formula	symmetry	experimental value	functional	remark	highest Γ-point phonon frequency [cm-1]
FeCoNi	I4mm	-	PET-OMat-S (machine-learned potential)	without LO-TO splitting	259
rock-salt CaO	Fm-3m	highest zone-centre phonon 311 cm⁻¹	r2SCAN	without LO-TO splitting	283